## CsLu7Se11 (space group Cmce)
HSE06+D3 results
atomic volume: 27.3 Å3/atom
measured: volume 28.19 Å³/atom (293 K, diffraction)

## H4B2O4 (space group P21/c)
rVV10 results
atomic volume: 8.8 Å3/atom
measured: volume 8.98 Å³/atom (273 K, diffraction)

## BaTe4O9 (space group C2/c)
revPBE results
atomic volume: 19.4 Å3/atom
measured: volume 16.88 Å³/atom (293 K, diffraction)

## Ba2YCu4O8 (space group Cmmm)
r2SCAN+D4 results
atomic volume: 13.3 Å3/atom
measured: volume 13.47 Å³/atom (diffraction)

## B1 HfN
PBE results
atomic volume: 11.8 Å3/atom
measured: volume 11.53 Å³/atom (diffraction)

## GdFeO3 perovskite
AM05 results
atomic volume: 10.8 Å3/atom
measured: volume 11.50 Å³/atom (diffraction)

## Mo3 O8 Zn2 (space group No. 186)
HSEsol results
atomic volume: 10.7 Å3/atom
measured: volume 10.94 Å³/atom (diffraction)

## andradite (Ca3Fe2Si3O12)
PBE results
atomic volume: 11.3 Å3/atom
measured: volume 10.95 Å³/atom (200 K, diffraction)

## Fe3 Y1 (space group No. 166)
optB86b-vdW results
atomic volume: 14.6 Å3/atom

## alpha-SnSe (space group No. 62)
optB86b-vdW results
atomic volume: 27.0 Å3/atom
measured: SnSe (Fm-3m): volume 27.27 Å³/atom (diffraction)

## UO (space group Fm-3m)
optB86b-vdW results
atomic volume: 14.1 Å3/atom
measured: volume 14.89 Å³/atom (diffraction)

## body-centered tetragonal In
rVV10 results
atomic volume: 28.3 Å3/atom
measured: volume 26.14 Å³/atom (diffraction)